First-principles data

DFT (PBE) run on HfSiC2 (space group P63mc) finished: mean atomic volume = 13 Å³/atom
DFT (PBEsol) run on MnTe (space group P63/mmc), (0001) in-plane biaxial strain of +1% finished: a = 4.011 Å, density = 7.089 g/cm^3, mean nearest-neighbour (NN) spacing = 2.778 Å, shortest Mn nearest-neighbour distance = 2.778 Å, lattice strain perpendicular to the (0001) planes = -0.811 %; vs observed: unstrained MnTe (NiAs type, P63/mmc): a = 4.12, c = 6.69 Å; unstrained MnTe (hexagonal, P63/mmc): density = 6 g/cm³ (298 K)
DFT (PBEsol) run on NiCo3Si4 (space group R3), P = 1.5 GPa finished: relative volume variation = -0.629 %
rVV10 run on Ti3Cr2N5 (space group C2/m), +1.6% biaxial strain in the (010) plane, other dimensions held finished: net magnetic moment μ = 0.4 μ_B/atom
MACE-MPA-0 (machine-learned potential) run on MnFe2Pd4Ni5 (space group Pmm2), +2.4% biaxial strain in the (100) plane finished: mean atomic volume = 13 Å³/atom
SevenNet-l3i5 (machine-learned potential) run on MnCdO2 (space group R-3m), P = 5 GPa finished: mean atomic volume = 12 Å³/atom
GFN1-xTB (tight binding) run on beta-Si3N4 (space group P63/m), started as P63 finished: mean atomic volume = 11 Å³/atom; vs observed: volume = 10.40 Å³/atom (295 K, diffraction)
DFT (PBEsol) run on half-Heusler PtMnSb finished: lowest optical-branch frequency at the BZ center (negative for an imaginary mode) = 169.2 cm⁻¹
PBE0 run on ScInN2 (space group P-4m2) finished: calculated band-gap energy = 2.9 eV
r2SCAN meta-GGA run on Rh4Co3SrO12 (space group Im-3) finished: maximum local spin moment = 1.820 Bohr magnetons
DFT (PBEsol) run on Ag2PbAsI (space group P3m1) finished: mean atomic volume = 27 Å³/atom
DFT (PBE) run on Ge2SSe, nanosheet, in-plane ε_xx = ε_yy = +0.5% (remark: doubtful: it relaxed to a cell whose proportions differ from the given one's by over 8%) finished: calculated direct band gap = 1.579 eV